Computed values

DFT-HSE06 run on PuGe3 (Pm-3m) (remark: not the ground state) finished: density of states within about 0.4 eV of the Fermi energy = 0.427 states/eV per atom, maximum atom-resolved spin moment = 4.776 μB
r2SCAN+D3(BJ) run on monoclinic HfSnSe2Te2 (Pm) finished: V/N = 29 Å3/atom
TPSSh run on KTlCdHfS4 (I222) finished: calculated bandgap energy = 3.5 eV
PBEsol+DMFT run on cubic MgMnIrPt (F-43m) (remark: not the ground state) finished: max. long-lived d moment (PM state) = 3.866 μB, largest unscreened (instantaneous) d-shell local moment = 3.979 μB
r2SCAN+D3(BJ) run on monoclinic InGaTeS (Cm), ordered Cm structure with 50% unlike-atom pairs finished: average electron effective mass = 0.20 m_e
TM run on tetragonal Ta2NiSi2 (P4/mbm) finished: density of states within about 0.2 eV of the Fermi energy = 0.557 states/eV per atom
rMS-RPBEl run on tetragonal MgAg2ZrSe4 (I-4), under biaxial strain of +1.2% in the (001) plane finished: calculated bandgap energy = 1.8 eV
SOGGA run on hexagonal nickel monoselenide (P63/mmc) finished: incompressibility = 145 GPa
DFT-PBEsol run on IrCoIn2 (P4/mmm) finished: V/N = 16 Å3/atom
HSE06+D3(BJ) run on C14H14N4O6 (P-1), at 4.5 GPa finished: V/N = 8 Å3/atom [experiment: C14H14N4O6 (P-1) at ambient pressure: volume 9.09 Å³/atom (100 K, diffraction)]
AM05 run on SrHfPb2O6 (F-43m) finished: calculated bandgap energy = 2.7 eV
B1WC run on tetragonal In2Al3As4P (I-4m2) finished: calculated bandgap energy = 1.8 eV